Task: estimate the r2SCANh result for CdZnTe2 [I-42d].
Answer: energy of formation -0.61 eV per atom

Q: What does G0W0 from r2SCAN give for ThTc2Al10 [Cmcm, no. 63]?
A: The lifetime of electrons at 2 eV by G0W0 is 10.3 fs, the inelastic mean free path of electrons at 2 eV by G0W0 is 2.0 nm, the inelastic mean free path of electrons at 5 eV by G0W0 is 0.6 nm, the lifetime of holes at 2 eV by G0W0 is 5.9 fs and the inelastic mean free path of holes at 2 eV by G0W0 is 1.36 nm.

Q: What does hybrid DFT (HSE06) give for Sr2Fe(CN)2 [Ibam, no. 72]?
A: The calculated least direct gap is 1.61 eV.

Q: What does DFT (r2SCAN) give for FeNi2B [Pnma, no. 62]?
A: The energy of formation is -0.20 eV per atom.

Q: What does a calculation of effective masses (r2SCAN on HSE06's structure, without spin-orbit coupling) give for double perovskite Ca3WO6?
A: The holes' distance to the next band at their edge is 0.09 eV.

Q: What does Boltzmann equation in the hybrid HSE06 give for MgGa2SiN4 [I-42m, no. 121]?
A: The share of the lattice thermal conductivity that is tunnelling between modes at 300 K by the Boltzmann equation in HSE06 is 0.17 %, the ratio of the best direction's lattice thermal conductivity to the worst's at 300 K by the Boltzmann equation in HSE06 is 1.10, the lattice thermal conductivity in HSE06 at 300 K in the worst direction is 81.98 W/(m K), the mean width of the phonons, as a share of their frequency, at 300 K by the Boltzmann equation in HSE06 is 0.37 % and the mean lattice thermal conductivity at 300 K by the Boltzmann equation in HSE06 is 87.42 W/(m K).

Q: What does G0W0 with spin-orbit coupling give for InSbSe3 [Pnma, no. 62]?
A: The calculated band gap is 1.53 eV.
As measured, it has a band gap of 0.92 eV (optical measurement).

Task: estimate the HSEsol result for AgAl3As2Te2 [P-4m2, no. 115].
Answer: static permittivity 9.6

Q: What does r2SCAN+U give for Ca5CuO6 [C2/m]?
A: The density is 3.81 g/cm³ and the energy above competing phases is 79 meV/atom.

Task: estimate the r2SCAN+rVV10 result for Nb3P2 [P4/m, no. 83].
Answer: spin polarisation of the current, negative for the minority spin 0.00 %, root-mean-square Fermi velocity 3.22 10⁵ m/s, lowest plasma frequency of any direction 2.52 eV, resistivity times mean free path 22.1 10⁻¹⁶ Ω m², resistivity times mean free path, along the best axis 21.6 10⁻¹⁶ Ω m² and resistivity times mean free path, along the worst axis 23.3 10⁻¹⁶ Ω m²

Task: estimate the r2SCAN+rVV10 result for CeRu2Si2 [I4/mmm, no. 139].
Answer: largest atomic moment 0.81 μB, magnetisation 0.13 T, size of the spin polarisation at Fermi level 34 % and lead of parallel spins over the best other order 18 meV per magnetic atom

Task: estimate the DFT (r2SCAN) result for Sc3ZrN4 [Pm-3m, no. 221].
Answer: calculated band gap 0.00 eV

Q: What does DFT (r2SCAN) give for the (321) surface of YCu4Zn8 [I4/mmm]?
A: The surface energy is 1.41 J/m².

Task: estimate the DFT (r2SCAN) result for AcBN2 [P-1, no. 2].
Answer: net moment 0.00 μB per atom

Task: estimate the hybrid DFT (HSE06) result for IrSb2 [P21/c, no. 14] (temperature: 600).
Answer: lattice thermal conductivity in its best direction at 600 K by the Boltzmann equation in HSE06 11.38 W/(m K), mean lattice thermal conductivity with one isotope of each element at 600 K by the Boltzmann equation in HSE06 10.57 W/(m K), share of the heat-carrying phonons' scattering that is by four-phonon collisions at 600 K by the Boltzmann equation in HSE06 5.8 %, free path beyond which half of the heat is carried at 600 K by the Boltzmann equation in HSE06 56.6 nm, lattice thermal conductivity along a at 600 K by the Boltzmann equation in HSE06 10.21 W/(m K) and lattice thermal conductivity along b at 600 K by the Boltzmann equation in HSE06 10.98 W/(m K)

Task: estimate the r2SCAN+rVV10 result for ZnN4H8Cl2 [C2/m].
Answer: energy of formation -0.49 eV per atom